According to r2SCAN, LaZn3Al (space group I4mm) (+1.6% uniaxial strain along [110]) has an a of 4.370 Å, a lattice parameter c of 10.39 Å, a density ρ of 6.059 g/cm³, an average nearest-neighbor distance of 2.687 Å, a shortest Al–neighbor distance in the first coordination shell of 2.511 Å and a longest center-to-vertex distance in the Al coordination polyhedron of 2.575 Å.
According to PBEsol, CSi₄ (space group I4₁/amd) has a V/N of 16 Å^3/atom.
At the MS2 level, CrIrGa (space group P3m1) shows a DOS within ~0.2 eV of E_F of 0.605 states/eV per atom, a degree of spin polarisation around E_F of 82.53 % and a largest local spin magnetic moment μ_spin of 3.080 μB.
According to PBEsol+DMFT, RuCo₃Ni₄Ge₄ (space group P3m1) has a largest persistent d-electron local moment in the paramagnet of 0.334 μB, a largest instantaneous d-electron local moment of 1.441 μB and a quasiparticle mass enhancement factor m*/m_b of 1.552.
According to r2SCAN-L, LiZrCoSi (space group F4̄3m) has a formation energy per atom of -0.5 eV atom⁻¹.
At the MACE-MPA-0 (machine-learned potential) level, Fe₂Pt₃Cu₂ (space group C2/m) (remark: without LO-TO splitting) shows a highest Γ-point phonon frequency of 207 cm-1.
At the PBEsol level, BeHgGe₂P₄ (space group Fmm2) shows an energy relative to the ordered I4̄ structure of 5.562 meV atom⁻¹.
At the r2SCAN level, Pb₂HfZrO₆ (space group P4/mmm) shows a V/N of 14 Å^3/atom.
According to BEEF-vdW, KLuTe₂ (space group R3̄m) has a K_0 of 29 GPa.
According to r2SCAN, Sn₃Ge₄Si₃ (space group Imm2) (biaxially strained by +0.75% in the (001) plane) has an E(ε) − E(0) of 0.967 meV atom⁻¹ and a mean biaxial stress (tension positive) of 0.880 GPa.
According to PBEsol, NbRuAl (space group Amm2) has a formation energy per atom of -0.3 eV atom⁻¹.
At the HSE06+D3 level, C6Al2Cl10N2S4 (space group P-1) (at 4.5 GPa) shows a theoretical bandgap of 1.6 eV.
According to r2SCAN-L, Y3ScAl4 (space group Im-3m) has a DOS within ~0.2 eV of E_F of 0.377 states/eV per atom.
At the HSE06 level, TiNiAl₄ (space group P2/c) shows a DOS within ~0.4 eV of E_F of 0.450 states/eV per atom.
At the MACE-MPA-0 (machine-learned potential) level, Mg2HgZnS4 (space group Cm) shows an arithmetic mean of the Voigt and Reuss shear moduli of 20.56 GPa, a modulus of elasticity (Hill average) of 55.16 GPa, a Poisson's ratio (Voigt–Reuss–Hill average) of 0.341, a longitudinal sound speed in the polycrystalline material of 4.651 km/s, a transverse wave speed c_T in a polycrystalline solid of 2.284 km/s and a Debye temperature from elastic constants of 267.3 K.
According to rVV10, RbTaF6 (space group Cmme) (at 2.5 GPa) has a V/N of 15 Å^3/atom.
According to MS-PBEl, Mo₃VS₈ (space group P6₃/mmc) has a DOS within ~0.4 eV of E_F of 0.325 states/eV per atom.
According to PET-MAD-S 1.6+D3(BJ) (machine-learned potential), RbBaTeF (space group P4/nmm) has a K_0 of 28 GPa.
At the HSE06 level, ZnTlGaSe₂Te₂ (space group C2) shows an electron band mass of 0.19 m0.
According to PET-OMat-S (machine-learned potential), In₃Ga₂P₄As (space group I4̄m2) has a V/N of 25 Å^3/atom.
At the PBEsol+SOC level, RuFeCoGa (space group F4̄3m) shows a DOS within ~0.2 eV of E_F of 0.751 states/eV per atom, a largest local spin magnetic moment μ_spin of 2.767 μB and a maximum absolute local orbital moment of 0.068 μB.
At the r2SCAN level, ZrSnPtTe₆ (space group Cm) shows a formation energy per atom of -0.5 eV atom⁻¹.
At the HSE06 level, CaTiPb₂O₆ (space group F4̄3m) (in the unit cell of CaZrPb₂O₆) (remark: doubtful: two programs disagree under PBEsol) shows a theoretical lowest direct bandgap of 2.710 eV.
According to vdW-DF-C09, InAlS₂ (space group C2/c) has a V/N of 23 Å^3/atom.
At the PBEsol level, Sn₃Si₂ (space group R3̄m) (pressure: 0.5 GPa) shows a V/N of 28 Å^3/atom.
At the r2SCAN level, rutile molybdenum dioxide (space group P4₂/mnm) (biaxially strained by -1.5% in the (110) plane) shows a V/N of 11 Å^3/atom. As measured, unstrained MoO2 (P42/mnm) has a volume of 11.02 Å³/atom (diffraction).
According to PBEsol, PdRu₆ (space group R3̄m) has an elastic stiffness c33 of 609.9 GPa, an elastic stiffness c44 of 149.6 GPa, a Poisson's ratio (Voigt–Reuss–Hill average) of 0.262, a longitudinal sound speed in the polycrystalline material of 6.652 km/s, a transverse wave speed c_T in a polycrystalline solid of 3.778 km/s and a Debye temperature from elastic constants of 524.8 K.
At the MACE-MPA-0 (machine-learned potential) level, Fe₅RhPt₂ (space group I4/mmm) ((001) biaxial strain, ε_∥ = +2%, ε_⊥ = 0) shows an E(ε) − E(0) of 13.09 meV atom⁻¹ and a mean biaxial stress (tension positive) of 7.492 GPa.
At the r2SCAN+D3(BJ) level, In₃GaTe₂Se₂ (space group R3m) (biaxially strained by +2.4% in the (0001) plane) shows a V/N of 32 Å^3/atom.
According to PBEsol, Ga5AlP5As (space group P3m1) (remark: doubtful) has an electron band mass of 0.16 m0.
At the LDA level, VS₂H (space group R3m) (+3% strain along the [11̄00] axis, no transverse cell relaxation) (remark: doubtful) shows an electron band mass of 1.41 m0.
According to PET-OMat-S (machine-learned potential), V₂GaS₄ (space group I4₁/amd) has an arithmetic mean of the Voigt and Reuss shear moduli of 32.36 GPa, a modulus of elasticity (Hill average) of 86.58 GPa, a Poisson's ratio (Voigt–Reuss–Hill average) of 0.338, a longitudinal sound speed in the polycrystalline material of 5.871 km/s, a transverse wave speed c_T in a polycrystalline solid of 2.906 km/s and a Debye temperature from elastic constants of 366.8 K.